Calculated properties

Crystal; Space group; Case; expt.; Functional; Remark; Result
AuGa2; -; (111) film, thickness of about 7 Å, with substitution of the outermost Ga by In; -; r2SCAN; -; workfunction 3.96 eV
Bi5SbSeTe8; -; sheet; -; HSEsol; -; IP 5.70 eV
LaMn2Si2 (101); I4/mmm; 11.3 Å thick layer; -; PBE; -; E_surf 1.66 J m-2
AgSnSe2; R-3m; titanium incorporated on the tin sublattice (Ti(Sn)), 25% Ti substitution; -; r2SCAN; -; density of states within about 0.4 eV of the Fermi energy 0.277 states/eV per atom
NiBr2; R-3m; indium incorporated on the nickel sublattice (In(Ni)), 25% In substitution; -; PBE+D3(BJ); -; "a-axis lattice constant 3.734 Å; unit-cell parameter c 18.31 Å; average distance from the dopant site to its 6 nearest neighbors 2.684 Å; atomic volume change ΔΩ/Ω0 6.269 %"
Au3Ag2; -; (001) film, about 7 Å thick ({110} on the underlying cubic axes); -; PBE; -; workfunction 3.94 eV
Li2BiSbO6; R3; -; -; vdW-DF-cx; -; formation energy per atom -1.45 eV/atom
CaCl2 (111); Fm-3m; 7.6 Å thick layer; -; r2SCAN; -; electron affinity (EA) 1.83 eV
ZnHgTe2 (11-20); R3m; 11.3 Å thick layer; -; r2SCAN+rVV10; -; calculated energy band gap 1.10 eV
W2MoSi5Ge; P1; -; -; PBE; -; volume per atom 13.9 Å3/atom
Ti2NBr (11-20); P-6m2; 6.2 Å thick layer; -; PBE; -; E_surf 0.48 J m-2
pyrite-type CdSe2 (001); Pa-3; 13.5 Å thick layer; -; PBE0@PBE; -; electron affinity (EA) 3.77 eV
AlN; F-43m; sulfur incorporated on the nitrogen sublattice (S(N)), sublattice concentration 1/27; -; r2SCAN; doubtful; "total magnetization of the cell 0.333 μB; largest atomic spin magnetic moment 0.002 μB"
InBi; -; (100) film, thickness of about 12 Å, with substitution of the outermost Bi by Sb; -; PBEsol; -; density of states within about 0.2 eV of the Fermi energy 0.439 states/eV per atom
C15 ScAl2; -; zirconium incorporated on the scandium sublattice (Zr(Sc)), sublattice concentration 1/8; -; PBEsol; -; energy of substitution -0.19 eV
ZnTe (110); -; 19.3 Å thick layer; surface energy = 0.56 J/m² ((110) face, fracture energy, fracture experiments); PBEsol; -; E_surf 0.34 J m-2
Ba7Ga4As9; Pmmn; neutral barium self-interstitial (Ba(i)), 40-atom host supercell, chemical potentials taken from the elemental phases; -; PET-OMAD-S (machine-learned potential); -; E_f 0.75 eV
rutile-type IrO2 (001); -; 7.9 Å thick layer; -; r2SCAN; -; density of states within about 0.2 eV of the Fermi energy 0.733 states/eV per atom
Cd4TeSe3; P-43m; neutral missing tellurium atom (V(Te)), 32-atom host supercell, chemical potentials taken from the elemental phases; -; LAK; doubtful: it includes the strain energy of another functional's geometry; E_f 1.54 eV
HfZrSnSe6; P3m1; bismuth incorporated on the selenium sublattice (Bi(Se)) (site 6 of 6), sublattice concentration 1/24; -; vdW-DF-cx; doubtful: the moment doesn't fit the electron count, so bands are partly filled on this k-mesh; "total magnetization of the cell 0.776 μB; largest atomic spin magnetic moment 0.164 μB"
InP (110); -; 14.5 Å thick layer; surface energy = 0.86 J/m² (single crystal, (110) face, indentation bend fracture); PBEsol; -; E_surf 0.68 J m-2
In2S3; R-3c; (0001) surface, 5.9 Å film; -; HSE06+D3(BJ); -; IP 6.50 eV
NiCr2O4; Fd-3m; -; NiCr2O4 (Fddd): ordered moment = 1.83 μB (for Ni, 2 K, neutron powder diffraction); PBEsol; -; "density of states within about 0.4 eV of the Fermi energy 0.510 states/eV per atom; spin polarisation of the electronic states near the Fermi level 97.03 %; largest atomic spin magnetic moment 2.635 μB"
C15 LuFe2; Fd-3m; Sc substituting for Lu, 25% Sc; -; r2SCAN; -; "density of states within about 0.4 eV of the Fermi energy 0.757 states/eV per atom; spin polarisation of the electronic states near the Fermi level -46.86 %; total magnetization of the cell 14.44 μB; largest atomic spin magnetic moment 2.422 μB"